At the PET-OMat-S (machine-learned potential) level, gold aluminum gallium sulfide (Au2AlGaS4) [I-4] (remark: without LO-TO splitting) shows a maximum zone-center phonon frequency (no LO-TO splitting) of 408 cm⁻¹.
According to DFT-r2SCAN, chalcopyrite zinc tin nitride [I-42d] (-1% equibiaxial strain in (001)) (remark: without LO-TO splitting) has a maximum zone-center phonon frequency (no LO-TO splitting) of 669 cm⁻¹.
At the DFT-PBEsol level, SrCdS2O8 [P-3m1] (remark: without LO-TO splitting) shows a maximum zone-center phonon frequency (no LO-TO splitting) of 1171 cm⁻¹.
At the DFT-PBEsol level, PbIn4P4Se [R3m] (remark: without LO-TO splitting) shows a maximum zone-center phonon frequency (no LO-TO splitting) of 307 cm⁻¹.
At the vdW-DF2 level, indium strontium fluoride (In2SrF4) [I4/mmm] (remark: without LO-TO splitting) shows a maximum zone-center phonon frequency (no LO-TO splitting) of 323 cm⁻¹.
According to DFT-PBEsol, NaLaSrSSe2 [Cmcm] (remark: without LO-TO splitting) has a maximum zone-center phonon frequency (no LO-TO splitting) of 296 cm⁻¹.
According to MEAM (force field), 27R-silicon carbide (-1.5% strain applied along the [1-100] axis) (remark: without LO-TO splitting) has a maximum zone-center phonon frequency (no LO-TO splitting) of 1205 cm⁻¹. In the lab, unstrained SiC (3-layer polytype, F-43m) shows a highest zone-centre phonon of 795 cm⁻¹ (Raman).
According to DFT-HSE06, the Ba-Au-Zn compound BaAuZn2 [R-3m] (remark: without LO-TO splitting) has a maximum zone-center phonon frequency (no LO-TO splitting) of 159 cm⁻¹.
According to DFT-HSE06, the Mg-Cu-Al compound MgCuAl [I4mm] (remark: without LO-TO splitting) has a maximum zone-center phonon frequency (no LO-TO splitting) of 268 cm⁻¹.
At the DFT-HSE06 level, the Pd-Ni-In compound PdNiIn [P4/nmm] (lattice fixed to that of PdNiGe) (remark: without LO-TO splitting) shows a maximum zone-center phonon frequency (no LO-TO splitting) of 303 cm⁻¹.
At the PET-OMat-S (machine-learned potential) level, fluorite-type lutetium dihydride (shear strain of +4.5% between the [001] and [110] directions) (remark: without LO-TO splitting) shows a maximum zone-center phonon frequency (no LO-TO splitting) of 1206 cm⁻¹. Experiment gives unstrained LuH2 (Fm-3m) a highest zone-centre phonon of 1200 cm⁻¹ (powder, Raman spectroscopy).
According to PET-MAD-S 1.6 (machine-learned potential), Al5In2As5Sb2 [R3m] (remark: without LO-TO splitting) has a maximum zone-center phonon frequency (no LO-TO splitting) of 376 cm⁻¹.
At the rVV10 level, Sn2SiSe6 [R-3] (remark: without LO-TO splitting) shows a maximum zone-center phonon frequency (no LO-TO splitting) of 314 cm⁻¹.
According to PET-OMAD-S (machine-learned potential), Zr3BC3 [P4/mmm] (remark: without LO-TO splitting) has a maximum zone-center phonon frequency (no LO-TO splitting) of 1264 cm⁻¹.
At the DFT (LDA) level, RbMgBi [P4/nmm] (-2.25% biaxial strain in the (110) plane) (remark: without LO-TO splitting) shows a maximum zone-center phonon frequency (no LO-TO splitting) of 252 cm⁻¹.
According to DFT-HSE06, Ga2PAs [P3m1] (shear strain of +1.12% between the [11-20] and [1-100] directions) (remark: without LO-TO splitting) has a maximum zone-center phonon frequency (no LO-TO splitting) of 384 cm⁻¹.
At the DFT-PBEsol level, B2 ZnLu [Pm-3m] (remark: without LO-TO splitting) shows a maximum zone-center phonon frequency (no LO-TO splitting) of 144 cm⁻¹.
According to DFT-HSE06, the Ta-Nb-W compound TaNbW6 [P4/mmm] (remark: without LO-TO splitting) has a maximum zone-center phonon frequency (no LO-TO splitting) of 265 cm⁻¹.
According to DFT-PBEsol, the Mg-Ti-Ir-Ga compound MgTiIrGa [F-43m] (remark: without LO-TO splitting) has a maximum zone-center phonon frequency (no LO-TO splitting) of 341 cm⁻¹.
At the HSEsol level, MAX-phase GaMo2C (remark: without LO-TO splitting) shows a maximum zone-center phonon frequency (no LO-TO splitting) of 663 cm⁻¹.
At the DFT-r2SCAN level, strontium hafnate [C2/m] (remark: without LO-TO splitting) shows a maximum zone-center phonon frequency (no LO-TO splitting) of 661 cm⁻¹.
According to DFT-r2SCAN, SnGe5C2 [R3m] (-1.5% equibiaxial strain in (0001)) (remark: without LO-TO splitting) has a maximum zone-center phonon frequency (no LO-TO splitting) of 864 cm⁻¹.
According to DFT-PBEsol, cadmium zirconium nitride (CdZrN2) [R-3m] (remark: without LO-TO splitting) has a maximum zone-center phonon frequency (no LO-TO splitting) of 583 cm⁻¹.
At the DFT-r2SCAN level, the Hf-Rh-Pt compound Hf2RhPt3 [P4mm] (remark: without LO-TO splitting) shows a maximum zone-center phonon frequency (no LO-TO splitting) of 175 cm⁻¹.